{"formula": "MoWS4", "case": "sheet, +4.5% uniaxial strain in its plane, at right angles to a shortest lattice vector", "xc": "PBE", "electron affinity [eV]": 4.42}
{"formula": "CaSc2Sn2", "sg": "P4mm", "xc": "HSE06", "remark": "doubtful: the step to a band edge, which was taken from another method's bands, may not hold here", "theoretical band gap [eV]": 0.44}
{"formula": "Sr2RuSnO6", "sg": "C2/m", "case": "sheared by +3% between the [010] and [001] axes", "xc": "PBEsol", "density of states within about 0.2 eV of the Fermi level [states/eV per atom]": 0.491, "spin polarisation near the Fermi level [%]": -99.41, "largest spin moment on one atom [μB]": 1.373, "energy relative to the unstrained cell [meV/atom]": 1.698, "shear stress [GPa]": 1.421}
{"formula": "HfTiO4", "sg": "I-4m2", "case": "+1% [001] uniaxial strain", "xc": "PBEsol", "volume [Å³ per atom]": 12.6}
{"formula": "LiHS", "sg": "Ama2", "case": "sheared by +6.75% between the [001] and [010] axes", "xc": "PBEsol", "lowest optical phonon at the zone centre (negative if imaginary) [cm⁻¹]": -126.5, "mean electronic relative permittivity": 3.291, "long-wavelength refractive index (mean over directions)": 1.814}
{"formula": "TiVGe4", "sg": "F222", "case": "-0.8% [100] uniaxial strain", "xc": "rev-vdW-DF2", "density of states within about 0.2 eV of the Fermi level [states/eV per atom]": 0.461}
{"formula": "Li2CuTeS3I", "sg": "Cm", "case": "ε_biax = +2% in the (010) plane, all other strains zero", "xc": "PBE", "remark": "doubtful", "mean in-plane stress, positive in tension [GPa]": 1.048}
{"formula": "AgAlCl4", "sg": "P-42c", "xc": "PBEsol", "hole mass (harmonic mean over directions) [m_e]": 1.603, "shear modulus (Hill average) [GPa]": 2.56, "Young's modulus (Hill average) [GPa]": 6.94, "elastic constant C11 [GPa]": 10.23, "elastic constant C12 [GPa]": 4.48}
{"formula": "NiSi2", "sg": "Fm-3m", "xc": "PBE", "remark": "without LO-TO splitting", "top optical phonon [cm⁻¹]": 312}
{"formula": "BaPbHfZrO6", "sg": "Pmmm", "xc": "MACE-MPA-0 (machine-learned potential)", "lowest optical phonon at the zone centre (negative if imaginary) [cm⁻¹]": -101.5}
{"formula": "AlBN2", "sg": "P-3m1", "case": "at 6 GPa", "xc": "PBE+D3(BJ)", "hole mass (harmonic mean over directions) [m_e]": 2.292}
{"formula": "Cd2ZnTe3", "sg": "P3m1", "xc": "LDA", "volume [Å³ per atom]": 31.4}
{"formula": "In3GaN2As2", "sg": "R3m", "xc": "r2SCAN", "density of states within about 0.4 eV of the Fermi level [states/eV per atom]": 0.116}
{"formula": "InGa3O6", "sg": "R-3", "case": "R-3 chemical order, 50% hetero-pairs", "xc": "PBEsol", "density [g/cm³]": 6.668, "mean distance to the nearest neighbour [Å]": 1.960, "lattice constant a [Å]": 5.133, "lattice constant c [Å]": 27.50}
{"formula": "TaWMo2P4", "sg": "Cm", "case": "-1% biaxial strain in the (100) plane", "xc": "PBE", "theoretical band gap [eV]": 0.00}
{"formula": "Ca2MnVO6", "sg": "P4/mmm", "xc": "SevenNet-0 (machine-learned potential)", "lowest optical phonon at the zone centre (negative if imaginary) [cm⁻¹]": -124.9}
{"formula": "HfS2", "case": "sheet", "xc": "RPBE", "electron affinity [eV]": 5.13}
{"formula": "La3Mg", "sg": "Pm-3m", "xc": "PET-MAD-S 1.6 (machine-learned potential)", "elastic constant C11 [GPa]": 11.90, "elastic constant C12 [GPa]": 33.06, "elastic constant C44 [GPa]": 8.79}
{"formula": "Nb2O5", "sg": "Pbam", "case": "+1% [010] uniaxial strain", "xc": "r2SCAN", "lowest optical phonon at the zone centre (negative if imaginary) [cm⁻¹]": 34.80, "mean electronic relative permittivity": 4.093, "long-wavelength refractive index (mean over directions)": 2.023, "observed": "unstrained Nb2O5 (B, C2/c): refractive index = 2.64 (at 632.8 nm)"}
{"formula": "wurtzite GaP", "sg": "P6_3mc", "case": "-1.5% (0001) biaxial strain", "xc": "PBE+D4", "volume [Å³ per atom]": 19.5, "observed": "unstrained GaP (F-43m): volume = 20.24 Å³/atom (diffraction)"}
{"formula": "PtMnSb", "sg": "I-4m2", "xc": "MACE-MPA-0 (machine-learned potential)", "remark": "not the ground state; doubtful", "elastic Debye temperature [K]": 230.5}
{"formula": "CdTeMoO6", "sg": "P-42_1m", "case": "-4.5% (001) biaxial strain", "xc": "rev-vdW-DF2", "energy relative to the unstrained cell [meV/atom]": 35.34, "mean in-plane stress, positive in tension [GPa]": -9.257}
{"formula": "Li7Mn4RhO12", "sg": "C2", "xc": "r2SCAN", "density [g/cm³]": 4.502, "mean distance to the nearest neighbour [Å]": 1.962, "lattice constant a [Å]": 5.067, "lattice constant b [Å]": 8.582, "lattice constant c [Å]": 9.661, "β of the conventional cell [°]": 98.49}
{"formula": "L10 NiFe", "sg": "P4/mmm", "case": "at 5 GPa", "xc": "PBE", "lattice constant a [Å]": 2.494, "lattice constant c [Å]": 3.561, "density [g/cm³]": 8.585, "mean distance to the nearest neighbour [Å]": 2.494, "shortest distance from Fe to its first shell of neighbours [Å]": 2.494, "longest distance from Fe to its first shell of neighbours [Å]": 2.506, "observed": "NiFe (tetrataenite, P4/mmm) at ambient pressure: a = 2.533, c = 3.582 Å (X-ray diffraction), density = 8.28 g/cm³"}
{"formula": "CdZnNb2S7", "sg": "C2", "case": "-1.5% (001) biaxial strain", "xc": "PBEsol", "theoretical smallest direct gap [eV]": 0.648}
{"formula": "W2Mo2S7Se", "sg": "P3m1", "case": "-2% biaxial strain in the (0001) plane", "xc": "PBE+D3(BJ)", "lattice constant a [Å]": 3.103, "lattice constant c [Å]": 24.53, "density [g/cm³]": 7.006, "mean distance to the nearest neighbour [Å]": 2.402, "shortest distance from Se to its first shell of neighbours [Å]": 2.516, "longest distance from Se to its first shell of neighbours [Å]": 2.516}
{"formula": "B2 IrAl", "sg": "Pm-3m", "xc": "LDA", "volume [Å³ per atom]": 13.1}
{"formula": "fluorite-type LaH2", "sg": "Fm-3m", "case": "+0.75% [001] uniaxial strain", "xc": "PET-OMAD-S (machine-learned potential)", "remark": "without LO-TO splitting", "top optical phonon [cm⁻¹]": 821}
{"formula": "MnCoPdNi", "sg": "Pmmm", "case": "+1% (001) biaxial strain", "xc": "LDA", "net moment [μB per atom]": 1.33}
{"formula": "ZrFePdSi2", "sg": "I-4m2", "xc": "PBEsol", "density of states within about 0.2 eV of the Fermi level [states/eV per atom]": 0.558}
{"formula": "NbSn2", "sg": "Fddd", "case": "+2.4% uniaxial strain along [001], other dimensions held", "xc": "vdW-DF2", "density of states within about 0.4 eV of the Fermi level [states/eV per atom]": 0.547}
{"formula": "GaAlTe2", "case": "sheet, -0.8% biaxial strain in its plane", "xc": "PBEsol", "mean distance to the nearest neighbour [Å]": 2.566, "height between the outermost atoms [Å]": 5.077, "shortest distance from Al to its first shell of neighbours [Å]": 2.475, "longest distance from Al to its first shell of neighbours [Å]": 2.658}